Calculated properties

A neutral missing indium atom (site 6 of 6) in triclinic In$_6$AlP$_2$As$_5$ (space group P1) (simulation box of 28 atoms) was studied in DFT-PBEsol (remark: doubtful), where its net spin moment of the cell equals 0.438 μB and its largest spin moment on one atom equals 0.110 μB.
Within PET-OMat-S (machine-learned potential), hexagonal tantalum niobium nitride Ta$_2$NbN$_3$ (space group P$\bar{6}$2c) is found to have an elastic constant C44 of 189.0 GPa.
Within rSCAN, double perovskite barium magnesium rhenium oxide is found to have a largest spin moment on one atom of 0.806 μB.
hexagonal WMoS$_2$Se$_2$ (space group P$\bar{6}$m2) was studied in HSE06+D3(BJ)-ATM, where its computed widest gap near the Fermi level equals 1.016 eV and its computed gap between filled and empty levels equals 1.016 eV. Measurements on WMoS2Se2 (alloy, P63/mmc) find an optical gap of 1.74 eV (nanostructure, UV-Vis absorbance).
Within DFT-PBEsol, an indium-for-silicon substitution (site 5 of 5) in triclinic SiGe (space group P1) (on 1 of 15 sublattice sites) (remark: doubtful: the k-mesh, or the interpolation on it, may be too coarse) is found to have a substitution energy of 0.66 eV.
Within DFT-PBEsol, cubic intermetallic CoCuAl (space group F$\bar{4}$3m) is found to have a density of states within about 0.4 eV of the Fermi level of 1.084 states/eV per atom and a largest spin moment on one atom of 0.001 μB.
HfZrTiN3 (space group Imm2) was studied in PET-OMAD-S (machine-learned potential), where its bulk modulus equals 242 GPa.
Neutral interstitial boron in rhombohedral titanium carbide Ti$_8$C$_5$ (space group R$\bar{3}$m) (26-atom host supercell, Ti-rich regime) was studied in DFT-PBE, where its defect formation energy equals -0.39 eV.